Computed values

## Au5NiAs (space group P4/mmm)
HISS results
remark: doubtful: it relaxed to a cell whose proportions differ from the given one's by over 8%
bulk modulus K: 120 GPa

## Re5Fe (space group Cmmm)
PET-OMat-S (machine-learned potential) results
bulk modulus K: 311 GPa

## Al2Ga2SnO8 (space group C2/m)
PBEsol results
CBM effective mass: 0.32 m_e

## ordered Ga0.5Al0.5As0.5Sb0.5 (space group Pmc21)
PET-OMat-S (machine-learned potential) results
remark: without LO-TO splitting
top zone-centre optical mode: 336 cm⁻¹

## Bi2TaAsO8 (space group P2/c)
SevenNet-l3i5+D3(BJ) (machine-learned potential) results
lowest Γ-point phonon frequency excluding acoustic modes (imaginary reported as negative): 43.25 cm⁻¹

## VWS2Se2 (space group P-3m1)
LDA results
remark: doubtful
formation enthalpy: -0.85 eV per atom

## beta-tin Si
GFN1-xTB (tight binding) results
mean atomic volume: 16.8 A^3/atom
measured: Si (Fd-3m): volume 20.02 Å³/atom (diffraction)

## RhCo6Pt (space group P-6m2)
LAK results
remark: doubtful: it includes the strain energy of another functional's geometry
formation enthalpy: -0.10 eV per atom

## CsCuBr3 (space group P63/mmc)
PBEsol results
electronic DOS in a window of about ±0.2 eV centered on the Fermi energy: 0.893 states/eV per atom
spin polarization ratio near the Fermi energy: -35.54 %
largest atomic spin magnetic moment: 0.284 μ_B

## ordered ZnPbS0.5SeTe0.5 (space group Amm2)
PBEsol results
calculated smallest direct gap: 1.009 eV

## ordered Sc0.25Ga0.5Al0.25N (space group Pm), at 4 GPa
PET-OMAD-S+D3(BJ) (machine-learned potential) results
mean atomic volume: 11.4 A^3/atom

## W2Ge3 (space group C2/m)
PET-OMAD-S (machine-learned potential) results
mean atomic volume: 16.7 A^3/atom

## Nb4TiSe8Te2 (space group P3m1)
HSE06 results
calculated band gap E_g: 0.00 eV

## C2H7N3Se2 (space group P-1)
TM results
remark: doubtful: it includes the strain energy of another functional's geometry
formation enthalpy: 0.01 eV per atom

## C18H16N2O4 (space group P-1), -1% biaxial strain in the (100) plane
HSE06+D3 results
mean atomic volume: 9.4 A^3/atom
measured: unstrained C18H16N2O4 (P-1): volume 9.92 Å³/atom (293 K, diffraction)

## Ta2TiMoSi4 (space group Pmm2), -1% uniaxial strain along [010]
r²SCAN results
mean atomic volume: 15.3 A^3/atom

## C14H22CuN4 (space group P-1), at 1 GPa
r2SCAN+D3(BJ)-ATM results
remark: doubtful
CBM effective mass: 4.39 m_e

## MgLa3Ru (space group Pm-3m), +0.5% biaxial strain in the (001) plane
r²SCAN results
ρ_calc: 5.289 g cm⁻³
⟨d_NN⟩: 2.996 Å
minimum first-shell coordination distance d_min of Mg: 3.913 Å
distance from Mg to its farthest first-shell neighbor: 3.930 Å
lattice strain perpendicular to the (001) planes: -0.353 %

## MgPbP2 (space group I-42d), +2.4% uniaxial strain along [001], other dimensions held
HSE06 results
calculated smallest direct gap: 1.027 eV
harmonic average of the effective mass of holes over crystal directions: 0.226 m_e
optical transition energy (median): 3.950 eV
strain-induced change in total energy: 3.607 meV per atom
uniaxial tensile stress (negative in compression): 1.871 GPa

## SrLi2Se2 (space group I41/amd)
SevenNet-0+D3(BJ) (machine-learned potential) results
formation enthalpy: -1.45 eV per atom

## Lu2S3 (space group R-3m)
r²SCAN results
strong-absorption onset (α = 10 μm⁻¹): 3.292 eV
power reflection coefficient at 589 nm: 19.92 %
refractive index n (λ = 589 nm): 2.612
Im(ñ) at 589 nm: 0.000
refractive index n (λ = 193 nm): 2.207
Im(ñ) at 193 nm: 1.500

## NiSiP2 (space group R3m)
PBEsol results
electronic DOS in a window of about ±0.4 eV centered on the Fermi energy: 0.393 states/eV per atom
energy relative to the ordered P-4m2 structure: 28.90 meV per atom

## LaHf (space group Pm-3m)
HSEsol results
mean atomic volume: 27.5 A^3/atom

## ordered Cu2Hf0.5Zr0.5Se3 (space group Pm), -1.6% uniaxial strain along [010]
PET-OMAD-S+D3(BJ) (machine-learned potential) results
strain-induced change in total energy: 1.684 meV per atom
uniaxial tensile stress (negative in compression): -1.737 GPa

## TaPb2 (space group P6222)
PBEsol results
mean atomic volume: 22.5 A^3/atom

## GeSi5 (space group P-3m1), +2% uniaxial strain along [0001], other dimensions held
Tersoff (force field) results
strain-induced change in total energy: 4.579 meV per atom
uniaxial tensile stress (negative in compression): 3.548 GPa

## Mg3Cu3Bi4 (space group P-43m)
r2SCAN+D3(BJ) results
remark: doubtful: it includes the strain energy of another functional's geometry
formation enthalpy: 0.16 eV per atom

## ordered RbTe0.5Se0.5S2 (space group P1), +1.2% uniaxial strain along [001]
HSE03+SOC results
calculated band gap E_g: 1.82 eV

## YBrClI (space group P-1), -1% uniaxial strain along [010]
r2SCAN+D3(BJ) results
remark: doubtful
harmonic average of the effective mass of holes over crystal directions: 0.787 m_e

## NbVN2 (space group Imm2)
MS2 results
electronic DOS in a window of about ±0.4 eV centered on the Fermi energy: 0.182 states/eV per atom

## Pb2CaNAs (space group P4/mmm)
PBEsol results
mean atomic volume: 22.6 A^3/atom

## YSb2O4Cl (space group P4/mmm)
r²SCAN results
elastic constant C13: 34.56 GPa
elastic constant C33: 99.74 GPa
elastic constant C44: 26.05 GPa
ν_H: 0.271
polycrystalline longitudinal elastic wave velocity v_l: 5.056 km s⁻¹
transverse acoustic velocity v_T in polycrystalline form: 2.836 km s⁻¹